DFT results

Zr4Ge2CN (P-3m1, #164); PET-OMat-S (machine-learned potential); G_VRH: 75.25 GPa; E_VRH: 192.6 GPa; elastic stiffness constant C11: 230.7 GPa; elastic stiffness constant C12: 102.4 GPa; elastic stiffness constant C13: 107.0 GPa; elastic stiffness constant C33: 219.4 GPa
Ga3Al2AsBi4 (Imm2, #44); PET-OMat-S (machine-learned potential); G_VRH: 23.14 GPa; E_VRH: 57.95 GPa; Poisson's ratio (Voigt–Reuss–Hill average): 0.253; longitudinal sound velocity v_l (polycrystalline): 3.361 km s⁻¹; transverse wave speed c_T in a polycrystalline solid: 1.934 km s⁻¹; elastic Debye temperature θ_D: 202.4 K
Ca2Pd2Si (Immm, #71); DFT (PBEsol); G_VRH: 35.38 GPa; E_VRH: 92.08 GPa; unscreened plasma energy averaged over polarisation directions: 4.728 eV; directionally averaged resistivity–mean free path product: 15.23 10⁻¹⁶ Ω m²; Poisson's ratio (Voigt–Reuss–Hill average): 0.301; longitudinal sound velocity v_l (polycrystalline): 4.863 km s⁻¹
ZnIn2ZrN4 (I-4); DFT (PBEsol); G_VRH: 47.39 GPa; E_VRH: 128.1 GPa; elastic stiffness constant C11: 183.5 GPa; elastic stiffness constant C12: 126.5 GPa; elastic stiffness constant C13: 125.1 GPa
Fr2TlScCl6 (Fm-3m, #225); PET-MAD-S 1.6+D3(BJ) (machine-learned potential); G_VRH: 7.47 GPa; E_VRH: 20.15 GPa; elastic stiffness constant C11: 51.94 GPa; elastic stiffness constant C12: 7.45 GPa; elastic stiffness constant C44: 2.82 GPa; Poisson's ratio (Voigt–Reuss–Hill average): 0.349
AgAlSe2 (P42/m, #84); DFT (r2SCAN); G_VRH: 5.43 GPa; E_VRH: 13.92 GPa; elastic stiffness constant C11: 17.14 GPa; elastic stiffness constant C12: 3.02 GPa; elastic stiffness constant C13: 4.52 GPa
Cd2HgZnTe4 (P3m1); Stillinger-Weber (force field); G_VRH: 18.55 GPa; E_VRH: 49.02 GPa; elastic stiffness constant C11: 75.07 GPa; elastic stiffness constant C12: 34.83 GPa; elastic stiffness constant C13: 30.13 GPa; elastic stiffness constant C33: 71.26 GPa
Sc2GaAl3N6 (P3m1, #156); PET-MAD-S 1.6 (machine-learned potential); G_VRH: 163.2 GPa; E_VRH: 397.1 GPa; elastic stiffness constant C11: 493.1 GPa; elastic stiffness constant C12: 132.7 GPa; elastic stiffness constant C13: 75.26 GPa; elastic stiffness constant C33: 550.2 GPa
ZrSe2I2 (C2/m, #12); MACE-MPA-0+D3(BJ) (machine-learned potential); G_VRH: 12.99 GPa; E_VRH: 32.95 GPa; Poisson's ratio (Voigt–Reuss–Hill average): 0.268
BaSO4 (Cmcm); PET-MAD-S 1.6 (machine-learned potential); G_VRH: 16.02 GPa; E_VRH: 43.27 GPa; Poisson's ratio (Voigt–Reuss–Hill average): 0.350; longitudinal sound velocity v_l (polycrystalline): 4.262 km s⁻¹; transverse wave speed c_T in a polycrystalline solid: 2.045 km s⁻¹; elastic Debye temperature θ_D: 267.0 K; vs experiment: BaSO4 (Pnma): longitudinal speed of sound 4.37 km/s (from the elastic moduli and density); BaSO4 (barite, Pnma): shear modulus 22.8 GPa, Young's modulus 57.8 GPa (polycrystal, natural massive barite), Poisson's ratio 0.33 (isotropic polycrystalline average), transverse speed of sound 2.22 km/s (isotropic polycrystalline average)
NbZrTa2Ge2 (I4mm, #107); PET-MAD-S 1.6 (machine-learned potential); G_VRH: 41.74 GPa; E_VRH: 114.6 GPa; elastic stiffness constant C11: 177.0 GPa; elastic stiffness constant C12: 173.5 GPa; elastic stiffness constant C13: 80.86 GPa; elastic stiffness constant C33: 324.9 GPa
Al5PAs2Sb2 (Imm2, #44); PET-OMat-S (machine-learned potential); G_VRH: 34.15 GPa; E_VRH: 86.32 GPa; Poisson's ratio (Voigt–Reuss–Hill average): 0.264; empirical-model Hv: 5.156 GPa; longitudinal sound velocity v_l (polycrystalline): 5.403 km s⁻¹; transverse wave speed c_T in a polycrystalline solid: 3.060 km s⁻¹
KNaTiWN4 (I-4, #82); MACE-MPA-0 (machine-learned potential); G_VRH: 22.01 GPa; E_VRH: 56.12 GPa; elastic stiffness constant C11: 81.19 GPa; elastic stiffness constant C12: 18.37 GPa; elastic stiffness constant C13: 30.53 GPa; elastic stiffness constant C33: 54.63 GPa
TaSi3CGe3 (R3m, #160); MACE-MPA-0 (machine-learned potential); G_VRH: 26.90 GPa; E_VRH: 74.23 GPa; elastic stiffness constant C11: 148.5 GPa; elastic stiffness constant C12: 87.54 GPa; elastic stiffness constant C13: 74.12 GPa; elastic stiffness constant C33: 157.9 GPa
KCuC2 (P4/mmm, #123); DFT (LDA); G_VRH: 19.42 GPa; E_VRH: 50.42 GPa; elastic stiffness constant C11: 35.34 GPa; elastic stiffness constant C12: 19.11 GPa; elastic stiffness constant C13: 1.66 GPa
Na2InBiIBr5 (P1, #1); PET-OMat-S (machine-learned potential); G_VRH: 4.89 GPa; E_VRH: 13.16 GPa; Poisson's ratio (Voigt–Reuss–Hill average): 0.347; longitudinal sound velocity v_l (polycrystalline): 2.274 km s⁻¹; transverse wave speed c_T in a polycrystalline solid: 1.100 km s⁻¹; elastic Debye temperature θ_D: 110.6 K